First-principles data

In experiments on ZrO2 (phase not stated), the mean surface energy is 0.6 J/m². At the DFT (PBEsol) level, the (001) surface of anatase-type ZrO2 (I41/amd) (8.0 Å film) shows a surface energy of 1.22 J/m².
According to DFT (PBE), a slab cut parallel to the (100) plane of dimanganese arsenide (approximately 7 Å thick) has a density of states within about 0.2 eV of the Fermi level of 0.706 states/eV per atom, a spin polarisation near the Fermi level of 0.18 % and a largest spin moment on one atom of 2.901 μB.
According to PET-MAD-S 1.6 (machine-learned potential), In2Ga2SbAs3 (#6) has an energy of formation of -0.32 eV per atom.
According to PBE+D3(BJ), InGa3Sb2As2 (#38) has a highest zone-centre vibration of the computed cell of 228.6 cm⁻¹.
According to SCAN, the (110) facet of inverse Heusler Mn2CoAl (6.0 Å thick film) has a net moment of 2.01 μB per atom.
At the DFT (PBEsol) level, the (100) facet of β-lithium gallium oxide (8.1 Å thick film) shows an ionization potential of 5.77 eV.
Experiment gives RbVCl3 (P63/mmc) an ordered moment of 2.31 μB (for V, extrapolated to 0 K, by neutron scattering). At the DFT (PBEsol) level, the rubidium vanadium chloride RbVCl3 (#194) shows a largest spin moment on one atom of 2.491 μB.
According to SevenNet-l3i5 (machine-learned potential), the (100) facet of tungsten molybdenum silicide WMoSi4 (#65) (9.0 Å thick film) has a surface energy of 1.56 J/m².
According to Stillinger-Weber (force field), the cadmium mercury telluride CdHgTe2 (#115) has a volume of 33.8 Å³ per atom.
At the DFT (PBEsol) level, the (001) surface of Pt2Mo-type VNi2 (Immm) (15.0 Å film) shows a surface energy of 3.07 J/m².
According to DFT (PBE), the (11-20) surface of SiGe (P-3m1) (11.9 Å film, hydrogen-capped) has an ionization potential of 4.46 eV.
According to rev-vdW-DF2, a sheet of WMoTe4 (Pmmn) (2 layers) has a mean distance to the nearest neighbour of 2.738 Å, a height between the outermost atoms of 10.70 Å and a mean spacing of the layers of 7.062 Å.
At the PBEsol+D3(BJ) level, the (11-20) facet of cadmium indium aluminum oxide CdInAlO4 (#160) (8.4 Å thick film) shows a computed band gap of 1.06 eV.
According to MACE-MPA-0 (machine-learned potential), Sn3SeTe2 (#12) has an energy of formation of -0.34 eV per atom.
At the DFT (PBEsol) level, Pb5Se2Te3 (#12) shows a shortest distance between two atoms of 3.035 Å.
At the r²SCAN+rVV10 level, the (11-20) facet of Zr2InC MAX phase (#194) (8.3 Å thick film) (remark: doubtful: it includes the strain energy of another functional's geometry) shows a surface energy of 2.32 J/m².
According to PET-OMat-S (machine-learned potential), the (100) facet of HfTiGe2Si2 (#5) (8.7 Å thick film) has a surface energy of 1.44 J/m².
At the MACE-MPA-0 (machine-learned potential) level, the (100) facet of cerium copper germanide CeCu2Ge2 (#139) (6.2 Å thick film) shows a surface energy of 1.29 J/m².
At the DFT (PBEsol) level, cubic antiperovskite Ca3GeO (Pm-3m) (remark: doubtful) shows a shear modulus (Hill average) of 51.80 GPa, a Young's modulus (Hill average) of 122.1 GPa, an elastic constant C11 of 131.4 GPa, an elastic constant C12 of 29.29 GPa, an elastic constant C44 of 52.31 GPa and a Poisson's ratio (Hill average) of 0.179.
According to DFT (PBE), the strontium lead titanium oxide SrPb2Ti3O9 (#99) has an elastic constant C13 of 60.19 GPa, an elastic constant C33 of 33.56 GPa, an elastic constant C44 of 40.81 GPa and a Poisson's ratio (Hill average) of 0.259.
At the DFT-LDA level, the Fe-Co compound Fe5Co3 (#229) shows a density of states within about 0.4 eV of the Fermi level of 0.915 states/eV per atom, a spin polarisation near the Fermi level of -44.94 % and a largest spin moment on one atom of 2.536 μB.
According to DFT (PBEsol), Al3In3Ga2P6As2 (P1) has an energy of formation of -0.36 eV per atom.
According to DFT-LDA, neutral sulfur on the gallium site in a sheet of gallium monosulfide (36 atoms/cell) (remark: doubtful) has a net spin moment of the cell of 1 μB.
At the DFT-LDA level, the (110) facet of Heusler TiFe2Sn (#225) (4.2 Å thick film) (remark: doubtful: it includes the strain energy of another functional's geometry) shows a surface energy of 2.17 J/m².